orthorhombic calcium scandium oxide (Pnma, No. 62), compare: mixture by DFT-LDA → LDA equilibrium volume 11.16 Å^3/atom, LDA formation energy -3.783 eV atom⁻¹; vs experiment: volume 12.20 Å³/atom (diffraction)
orthorhombic Ce4Ni3Pt (Pmm2, No. 25), compare: mixture by DFT-LDA → LDA equilibrium volume 19.51 Å^3/atom, LDA formation energy -0.386 eV atom⁻¹, largest atomic magnetic moment in the local density approximation 0.00 Bohr magnetons
rhombohedral Ge6InTe8 (R-3, No. 148), compare: mixture by DFT-LDA → LDA equilibrium volume 27.81 Å^3/atom, LDA formation energy -0.015 eV atom⁻¹
Y2C electride (R-3m), compare: elements by DFT-LDA → LDA equilibrium volume 21.65 Å^3/atom, LDA formation energy -0.329 eV atom⁻¹, largest atomic magnetic moment in the local density approximation 0.00 Bohr magnetons; vs experiment: volume 22.71 Å³/atom (diffraction)
orthorhombic Ag3Ca4Zn (Pmm2, No. 25), compare: elements by DFT-LDA → LDA equilibrium volume 24.33 Å^3/atom, LDA formation energy -0.318 eV atom⁻¹
monoclinic OSc6Zr2 (C2/m, No. 12), compare: mixture by DFT-LDA → LDA equilibrium volume 19.52 Å^3/atom, LDA formation energy -0.724 eV atom⁻¹, largest atomic magnetic moment in the local density approximation 0.00 Bohr magnetons
RbBaMn4As4 (P4/mmm), compare: elements by DFT-LDA → LDA equilibrium volume 19.85 Å^3/atom, LDA formation energy -0.388 eV atom⁻¹, largest atomic magnetic moment in the local density approximation 2.25 Bohr magnetons
cubic Ba3In4Ir4 (I-43m, No. 217), compare: mixture by DFT-LDA → LDA equilibrium volume 24.58 Å^3/atom, LDA formation energy -0.341 eV atom⁻¹
orthorhombic Hg3Sn2Sr3 (Cmcm, No. 63), compare: mixture by DFT-LDA → LDA equilibrium volume 27.91 Å^3/atom, LDA formation energy -0.658 eV atom⁻¹
CaRh2O4 (Pnma), compare: elements by DFT-LDA → LDA equilibrium volume 10.32 Å^3/atom, LDA formation energy -1.764 eV atom⁻¹; vs experiment: volume 10.48 Å³/atom (diffraction)
monoclinic Cu2HgS2Se2Sn (C2, No. 5), compare: mixture by DFT-LDA → LDA equilibrium volume 21.71 Å^3/atom, LDA formation energy -0.294 eV atom⁻¹
Sc5MgIn3 (P63/mcm), compare: elements by DFT-LDA → LDA equilibrium volume 21.20 Å^3/atom, LDA formation energy -0.450 eV atom⁻¹, largest atomic magnetic moment in the local density approximation 0.00 Bohr magnetons
Pd5Sn2 (Ibam), compare: mixture by DFT-LDA → LDA equilibrium volume 15.97 Å^3/atom, LDA formation energy -0.522 eV atom⁻¹
cubic Ca6S8Zr (Fm-3m, No. 225), compare: mixture by DFT-LDA → LDA equilibrium volume 22.48 Å^3/atom, LDA formation energy -2.160 eV atom⁻¹
orthorhombic NiSiY (Pnma, No. 62), compare: structure by DFT-LDA → LDA equilibrium volume 16.06 Å^3/atom, LDA formation energy -0.893 eV atom⁻¹
orthorhombic Ba2Ga2O5 (Pbca, No. 61), compare: mixture by DFT-LDA → LDA equilibrium volume 15.02 Å^3/atom, LDA formation energy -2.613 eV atom⁻¹
tetragonal Cd2Pd5Tl (I4/mmm, No. 139), compare: mixture by DFT-LDA → LDA equilibrium volume 15.77 Å^3/atom, LDA formation energy -0.339 eV atom⁻¹
tetragonal Au2Hf (I4/mmm, No. 139), compare: elements by DFT-LDA → LDA equilibrium volume 17.51 Å^3/atom, LDA formation energy -0.638 eV atom⁻¹, largest atomic magnetic moment in the local density approximation 0.00 Bohr magnetons
orthorhombic MgPt5 (Cmmm, No. 65), compare: elements by DFT-LDA → LDA equilibrium volume 14.65 Å^3/atom, LDA formation energy -0.415 eV atom⁻¹